Calculated properties

compound & symmetry & system & observed & functional & remark & result \\
\hline
NiScBO4 & Pmc21, No. 26 & - & - & PBE+U & - & volume per atom 10 Å³ per atom \\
AgInSTe & C2 & C2 order & - & MACE-MPA-0+D3(BJ) (machine-learned potential) & - & volume per atom 29 Å³ per atom \\
Gd2O2Se & I4/mmm, No. 139 & - & - & DFT-PBEsol & - & highest spin magnetic moment among all atomic sites 6.776 μ_B \\
rock-salt KBr & Fm-3m & at 1 GPa & KBr (Fm-3m) at ambient pressure: volume = 35.94 Å³/atom (diffraction) & PBE+D3(BJ) & - & volume per atom 33 Å³ per atom \\
Si6C5Ge & P3m1, No. 156 & - & - & r²SCAN+rVV10 & doubtful & D(E) averaged from about 0.4 eV below to about 0.4 eV above E_F 0.135 states/eV per atom \\
PtHfS4 & P2/m, No. 10 & biaxially strained by -1% in the (100) plane & - & PBE+D3(BJ) & - & unit cell dimension a 5.672 Å; cell length b 3.560 Å; lattice parameter c 5.824 Å; calculated density 7.091 g/cc; average nearest-neighbour interatomic distance 2.442 Å; minimum first-shell coordination distance d_min of S 2.414 Å \\
RuCoSn2 & P21 & +1% biaxial strain in the (010) plane, other dimensions held & - & DFT-PBE & - & magnetic moment 0.3 Bohr magnetons per atom \\
ZrSSe & - & sheet & - & GFN1-xTB (tight binding) & - & computed lowest direct band-gap energy E_dir 0.957 eV \\
CaLiSb & P4/nmm, No. 129 & (001) in-plane biaxial strain of +3%, no out-of-plane cell relaxation & - & DFT-HSE06 & - & computed lowest direct band-gap energy E_dir 1.605 eV \\
AlGaBP3 & P3m1, No. 156 & - & - & DFT-PBEsol & - & ΔE_f -0.2 eV atom⁻¹ \\
monoclinic Li2CO3 & - & biaxially strained by +1.6% in the (001) plane & unstrained Li2CO3 (C2/c): optical gap = 7.5 eV (roughly, between 7.1 and 7.6 eV by the onset's assumed shape, at 295 K, by reflection electron energy loss spectroscopy) & HSE06@PBE & - & computed lowest direct band-gap energy E_dir 7.251 eV \\
MoSnS4 & Cmmm & - & - & LAK & - & D(E) averaged from about 0.2 eV below to about 0.2 eV above E_F 0.428 states/eV per atom \\
Ni2SeO & P4/mmm, No. 123 & pressurized to 5 GPa & - & WC & - & D(E) averaged from about 0.2 eV below to about 0.2 eV above E_F 0.860 states/eV per atom; mean Fermi speed 4.587 10⁵ m/s; spin polarization near E_F -5.23 %; highest spin magnetic moment among all atomic sites 0.405 μ_B \\
PbTe & - & sheet & - & DFT (LDA) & - & VBM depth below vacuum 4.6 eV \\
CuRu & P3m1, No. 156 & - & - & r²SCAN+rVV10 & - & D(E) averaged from about 0.2 eV below to about 0.2 eV above E_F 1.023 states/eV per atom \\
double perovskite NbYBa2O6 & - & biaxially strained by +0.75% in the (001) plane & - & DFT-PBE & - & strain energy E_s 1.441 meV per atom; average in-plane stress (tensile positive) 2.149 GPa \\